With r2SCAN, we obtain for Mg₇Hg₈TcSe₈S₈ in R3m a largest atomic moment of 3.33 μB, a magnetisation of 0.00 T and a lead of parallel spins over the best other order of -9 meV per magnetic atom. With r2SCAN, we obtain for Al$_{7}$Ta$_{16}$NbO$_{48}$ in Cmmm a largest atomic moment of 0.19 μB and a magnetisation of 0.00 T. With r2SCAN+U, we obtain for Bi$_{3}$Ni$_{2}$CoO$_{8}$ in Pmc2$_{1}$ a largest atomic moment of 2.70 μB, a magnetisation of 0.00 T and a lead of parallel spins over the best other order of -109 meV per magnetic atom. With r2SCAN, we obtain for TiB3O6 in P63/m a largest atomic moment of 0.43 μB, a magnetisation of 0.00 T and a lead of parallel spins over the best other order of -26 meV per magnetic atom. With r2SCAN, we obtain for dicobalt nitride (Co$_{2}$N) in Pnnm a largest atomic moment of 1.10 μB, a magnetisation of 0.00 T, a size of the spin polarisation at Fermi level of 0.00 % and a lead of parallel spins over the best other order of -28 meV per magnetic atom. Calculations on NiHf(BO3)2 in R-3 with r2SCAN+U yield a largest atomic moment of 1.74 μB, a magnetisation of 0.00 T and a lead of parallel spins over the best other order of -1 meV per magnetic atom. Calculations on Ba$_{4}$Ni$_{2}$Ir$_{3}$In in P2/m with r2SCAN (remark: the magnetic order is undecided) yield a largest atomic moment of 0.39 μB, a magnetisation of 0.00 T, a size of the spin polarisation at Fermi level of 11 % and a lead of parallel spins over the best other order of 0.0 meV per magnetic atom. With r2SCAN, we obtain for V$_{14}$N$_{15}$ in P-6m2 a largest atomic moment of 0.65 μB, a magnetisation of 0.00 T, a size of the spin polarisation at Fermi level of 0.00 % and a lead of parallel spins over the best other order of -14 meV per magnetic atom. With r2SCAN+rVV10, we obtain for Li3Rh4AgCd4Sn4 in P-42m (remark: the magnetic order is undecided) a largest atomic moment of 0.31 μB, a magnetisation of 0.00 T, a size of the spin polarisation at Fermi level of 0.00 % and a lead of parallel spins over the best other order of -3 meV per magnetic atom. With r2SCAN, we obtain for Nb$_{2}$Mn$_{2}$FeAl in Cmcm a largest atomic moment of 2.39 μB, a magnetisation of 0.00 T, a size of the spin polarisation at Fermi level of 0.00 % and a lead of parallel spins over the best other order of -64 meV per magnetic atom. Calculations on Co$_{2}$MnN$_{3}$ in I-4m2 with r2SCAN yield a largest atomic moment of 2.17 μB, a magnetisation of 0.00 T and a size of the spin polarisation at Fermi level of 0.00 %. Calculations on 2H-vanadium diselenide with r2SCAN+rVV10 yield a largest atomic moment of 1.05 μB, a magnetisation of 0.00 T and a lead of parallel spins over the best other order of -2 meV per magnetic atom. Calculations on RhPt$_{4}$ in I4/m with r2SCAN yield a largest atomic moment of 1.01 μB, a magnetisation of 0.36 T, a size of the spin polarisation at Fermi level of 7 % and a lead of parallel spins over the best other order of 44 meV per magnetic atom. With r2SCAN+rVV10, we obtain for SrCaNi$_{3}$ in P-3m1 (remark: the magnetic order is undecided) a largest atomic moment of 0.35 μB, a magnetisation of 0.05 T, a size of the spin polarisation at Fermi level of 26 % and a lead of parallel spins over the best other order of 0.0 meV per magnetic atom. Calculations on Ca24Mg7AuO32 in C2/m with PBE0 (remark: the magnetic order is undecided) yield a largest atomic moment of 0.50 μB and a magnetisation of 0.01 T. With r2SCAN, we obtain for Rb2TcO4 in I4/mmm a largest atomic moment of 0.35 μB, a magnetisation of 0.00 T and a lead of parallel spins over the best other order of -40 meV per magnetic atom. Calculations on BaFe$_{2}$Se$_{3}$ in Pm with r2SCAN+rVV10 yield a largest atomic moment of 3.17 μB, a magnetisation of 0.00 T and a lead of parallel spins over the best other order of -179 meV per magnetic atom. Measurements on BaFe2Se3 (orthorhombic Pnma) find an ordered moment of 2.8 μB (powder, for Fe, neutron scattering). With r2SCAN, we obtain for LaNb$_{2}$O$_{6}$ in Pmma (remark: the magnetic order is undecided) a largest atomic moment of 0.10 μB, a magnetisation of 0.04 T, a size of the spin polarisation at Fermi level of 52 % and a lead of parallel spins over the best other order of 3 meV per magnetic atom. With r2SCAN, we obtain for Fe$_{2}$AlB$_{2}$ MAB phase a largest atomic moment of 1.56 μB, a magnetisation of 0.77 T, a size of the spin polarisation at Fermi level of 77 % and a lead of parallel spins over the best other order of 14.7 meV per magnetic atom. Experiment gives it an ordered moment of 1 μB (orthorhombic AlFe2B2 type, powder, for Fe, magnetometry) and a saturation moment per atom of 0.48 μB (2 K, saturation magnetisation). Calculations on Ba$_{2}$Ga in Pnma with r2SCAN+rVV10 (remark: the magnetic order is undecided) yield a largest atomic moment of 0.16 μB, a magnetisation of 0.05 T, a size of the spin polarisation at Fermi level of 8 % and a lead of parallel spins over the best other order of 3 meV per magnetic atom. With r2SCAN+U, we obtain for mariinskite (beryllium chromite) a largest atomic moment of 2.46 μB, a magnetisation of 0.00 T and a lead of parallel spins over the best other order of -13 meV per magnetic atom. Experiment gives BeCr2O4 (Pnma) an ordered moment of 2.75 μB (for Cr, 4.2 K, Cr II site). With r2SCAN, we obtain for PrMnNi$_{4}$ in Cmmm (remark: 4f moments left out) a largest atomic moment of 3.61 μB, a magnetisation of 0.65 T, a size of the spin polarisation at Fermi level of 45 % and a lead of parallel spins over the best other order of 41 meV per magnetic atom. With r2SCAN, we obtain for CeSi in Cmcm (remark: the magnetic order is undecided) a largest atomic moment of 1.01 μB, a magnetisation of 0.28 T, a size of the spin polarisation at Fermi level of 25 % and a lead of parallel spins over the best other order of 2 meV per magnetic atom. Measurements on CeSi (orthorhombic FeB-type, Pnma) find a saturation moment per atom of 0.875 μB (single crystal). With r2SCAN, we obtain for Sc$_{6}$B$_{8}$NF in R3m (remark: the magnetic order is undecided) a largest atomic moment of 0.18 μB, a magnetisation of 0.02 T, a size of the spin polarisation at Fermi level of 2 % and a lead of parallel spins over the best other order of -0.1 meV per magnetic atom. Calculations on MgMnO$_{2}$ in R-3m with r2SCAN+U yield a largest atomic moment of 4.24 μB, a magnetisation of 0.00 T and a lead of parallel spins over the best other order of -43 meV per magnetic atom. Calculations on MnFe$_{4}$Hg in P4/nmm with r2SCAN yield a largest atomic moment of 3.71 μB, a magnetisation of 2.02 T, a size of the spin polarisation at Fermi level of 52 % and a lead of parallel spins over the best other order of 4 meV per magnetic atom. With r2SCAN, we obtain for TiCuSn in P63mc (remark: the magnetic order is undecided) a largest atomic moment of 0.41 μB, a magnetisation of 0.00 T, a size of the spin polarisation at Fermi level of 0.00 % and a lead of parallel spins over the best other order of -2 meV per magnetic atom. With r2SCANh, we obtain for PdIn$_{7}$V$_{7}$O$_{28}$(SO$_{4}$) in P1 a largest atomic moment of 1.32 μB and a magnetisation of 0.04 T. With r2SCAN+rVV10, we obtain for NaY$_{2}$O$_{2}$ in I4/mmm (remark: the magnetic order is undecided) a largest atomic moment of 0.10 μB, a magnetisation of 0.09 T and a size of the spin polarisation at Fermi level of 11 %. Calculations on MnAuAlO$_{4}$ in P2/c with r2SCAN+U (remark: the magnetic order is undecided) yield a largest atomic moment of 2.69 μB, a magnetisation of 0.41 T and a lead of parallel spins over the best other order of 0.0 meV per magnetic atom. Calculations on Ti$_{7}$RuRh$_{5}$Hg$_{2}$ in I4mm with r2SCAN (remark: the magnetic order is undecided) yield a largest atomic moment of 0.83 μB, a magnetisation of 0.04 T, a size of the spin polarisation at Fermi level of 0.00 % and a lead of parallel spins over the best other order of -6 meV per magnetic atom. With r2SCAN, we obtain for MnGa3Nb11WO36 in P1 (remark: the magnetic order is undecided) a largest atomic moment of 4.05 μB.